According to DFT (PBE), NbMoO5 (Amm2) (remark: doubtful) has a maximum atom-resolved spin moment of 0.477 Bohr magnetons. According to PBE+D3(BJ), RuSe₂ (ruthenium diselenide) (#58) has a Hill shear modulus of 86.18 GPa, a polycrystalline Young's modulus (Hill) of 215.4 GPa and an E − E_pyrite of 30.77 meV atom⁻¹. According to SevenNet-l3i5 (machine-learned potential), HfZr2TiO8 (I-4) (+1.5% biaxial strain in the (110) plane) has a mean atomic volume of 11.4 Å3/atom. At the rigid-ion Morse (force field) level, TiCaSrO₄ (#107) (ε_biax = -3% in the (001) plane) shows a mean atomic volume of 12.7 Å3/atom. At the PET-OMat-S+D3(BJ) (machine-learned potential) level, chalcopyrite copper indium diselenide (ε_biax = +0.5% in the (001) plane) shows a mean atomic volume of 24.4 Å3/atom. In experiments on unstrained CuInSe2 (I-42d), the volume is 24.24 Å³/atom (diffraction). At the DFT (PBEsol) level, GaAl2N3 (P-3m1) (+2.4% biaxial strain in the (10-10) plane) shows a calculated E_gap of 2.22 eV. When GaAl2N3 (alloy, P63mc) is measured, the band gap is 4.87 eV (film, optical transmittance and reflectance). At the rSCAN level, Mo₃W₄ (#42) (uniaxially strained by +2% along [010], zero transverse strain) shows a D(E) averaged from about 0.2 eV below to about 0.2 eV above EF of 0.475 states/eV per atom, an E_strained − E_unstrained of 9.536 meV atom⁻¹ and a σ_uniaxial (tensile > 0) of 9.676 GPa. According to GW (G0W0 from PBEsol), GaInPAs (#25) has a calculated minimum direct band gap of 0.946 eV.